Q: What does PET-OMat-S (machine-learned potential) give for AgAlIn2 (space group Amm2)?
A: The enthalpy of formation is 0.0 eV atom⁻¹.

Task: estimate the DFT (PBEsol) result for ZnMgSi2Sb4 (space group I-4, #82).
Answer: crystal density 4.614 g/cm^3, average nearest-neighbor distance 2.614 Å, a-axis length 6.180 Å, unit cell dimension c 11.93 Å and average distance from the Zn site to its 4 nearest neighbors 2.646 Å

Task: estimate the TM result for AgLaPbSeTe2 (space group Cmcm, #63).
Answer: volume per atom 29 Å³ per atom

Task: estimate the hybrid DFT (HSE06) result for ordered Sn0.1Ge0.9 (space group R3m, #160).
Answer: calculated E_g 0.0 eV
When Sn0.1Ge0.9 (alloy, Fd-3m) is measured, the smallest direct gap is 0.53 eV (film, 59 nm, 82 K, photovoltage spectroscopy).

Q: What does DFT (LDA) give for Al3AgZr3Si2 (space group P-62m, #189)?
A: The density of electronic states g(E) within roughly 0.2 eV on either side of the Fermi level is 0.681 states/eV per atom.

Task: estimate the SevenNet-0 (machine-learned potential) result for HgCd5Se4Te2 (space group P3m1, #156).
Answer: softest optical mode frequency at q = 0 (negative if unstable) 16.14 1/cm

Q: What does HSE06+BSE give for rutile TiO2 (space group P42/mnm, #136)?
A: The n(589 nm) with excitonic effects is 2.753.
Experimentally, it has a refractive index of 2.7 (rutile, pigment).

Q: What does DFT (r2SCAN) give for Pb2RuSrO6 (space group R-3, #148) (remark: without LO-TO splitting)?
A: The ω_max(Γ) is 672 1/cm.